compound & symmetry & case & functional & remark & result & expt. \\
\hline
ZrWMnOs & I-4m2, no. 119 & - & PET-OMat-S (machine-learned potential) & - & elastic Debye temperature 292.2 K & - \\
V2Nb3Ta2C7 & R3m, no. 160 & - & PBEsol & - & energy of formation -0.6 eV per atom & - \\
ordered Mg0.5Zn0.5O & P3m1, no. 156 & P3m1-type order, 33% pairs of dissimilar atoms & HSE06 & - & calculated band gap 3.2 eV & Mg0.5Zn0.5O (alloy): band gap = 4.5 eV (film) \\
TiSiO4 & Cmmm, no. 65 & - & r²SCAN+D3(BJ) & - & mean electron mass 0.92 electron masses & - \\
Ti2VMoSi8 & C222, no. 21 & +4.5% [100]/[001] shear strain & PBEsol & - & density of states within about 0.4 eV of the Fermi level 0.380 states/eV per atom & - \\
In6PAs4Sb & R3 & - & mBJ & - & calculated band gap 0.4 eV & - \\
ScCu2GaO4 & P-3m1 & -0.8% uniaxial strain along [0001] & MACE-MPA-0 (machine-learned potential) & - & energy relative to the unstrained cell 0.714 meV/atom; uniaxial stress, positive in tension -2.294 GPa & - \\
ordered Cd0.25Hg0.25Zn0.5S & Cm, no. 8 & -3.6% (010) biaxial strain, out-of-plane dimension fixed & PBE & - & mean electron mass 0.13 electron masses & - \\
zincblende BeS & F-43m, no. 216 & uniaxial [001] strain of -2% & PET-OMAD-S (machine-learned potential) & - & energy relative to the unstrained cell 1.996 meV/atom; uniaxial stress, positive in tension -2.218 GPa & - \\
BiMnO3 & R3, no. 146 & - & PBEsol & not the ground state & volume 12 Å³ per atom & - \\
ordered SnSe0.5Te0.5 & P4/mmm, no. 123 & - & r2SCAN & - & lattice constant a 4.390 Å; lattice constant c 6.210 Å; density 6.159 g/cm³; mean distance to the nearest neighbour 3.104 Å & - \\
ordered Sc0.5In0.5N & C2/m, no. 12 & - & PET-MAD-S 1.6+D3(BJ) (machine-learned potential) & - & energy of formation -1.1 eV per atom & - \\
cubic BaTiO3 & Pm-3m & - & LDA & - & lattice constant a 3.952 Å; density 6.274 g/cm³; mean distance to the nearest neighbour 2.140 Å; shortest distance from Ba to its first shell of neighbours 2.794 Å; longest distance from Ba to its first shell of neighbours 2.794 Å & a = 4 Å (cubic perovskite, approximate), density = 6 g/cm³ (cubic perovskite, approximate) \\
CdSiS2 & P-6m2, no. 187 & - & LDA+SOC & doubtful & density of states within about 0.2 eV of the Fermi level 0.051 states/eV per atom & - \\
Sr2ZrSnO6 & Fm-3m, no. 225 & - & HSE06+D3(BJ) & - & calculated band gap 5.9 eV & - \\
ordered Al0.5In0.5GaO3 & P-3m1, no. 164 & - & SevenNet-0+D3(BJ) (machine-learned potential) & without LO-TO splitting & top optical phonon 672 cm⁻¹ & - \\
Ni5Al3 & Cmmm, no. 65 & - & MACE-MPA-0 (machine-learned potential) & - & energy of formation -0.6 eV per atom & - \\
GeSi2O6 & C2, no. 5 & - & rigid-ion Morse (force field) & - & volume 14 Å³ per atom & - \\
In3GaP4 & Cm & +1% biaxial strain in the (100) plane & PBE & - & calculated band gap 0.4 eV & In0.75Ga0.25P (P63mc): band gap = 1.6 eV (nanostructure, 10 K, photoluminescence assigned to band-to-band emission) \\
tetragonal rutile SnO2 & - & (001) in-plane biaxial strain of -1% & PBE & - & calculated band gap 0.7 eV & unstrained SnO2 (rutile, P42/mnm): band gap = 3.8 eV (powder, UV-vis-NIR diffuse reflectance) \\
RhAgSi2 & Pmn21, no. 31 & pressurized to 6 GPa & PBEsol & - & density of states within about 0.2 eV of the Fermi level 0.318 states/eV per atom & - \\
AlNbRu6 & P4/mmm, no. 123 & (001) in-plane biaxial strain of +1.2% & r2SCAN & - & calculated band gap 0.0 eV & - \\
SrFeOTe & Cmcm, no. 63 & - & HSEsol & - & largest spin moment on one atom 3.257 μB & - \\
ZrSiS & P4/nmm, no. 129 & (110) in-plane biaxial strain of +1.6% & PET-MAD-S 1.6 (machine-learned potential) & - & energy relative to the unstrained cell 6.829 meV/atom; mean in-plane stress, positive in tension 3.901 GPa & - \\